{"compound": "rock salt potassium iodide", "method": "PBE0", "bulk elastic modulus [GPa]": 11, "measured": "bulk modulus 12.7 GPa (4.2 K)"}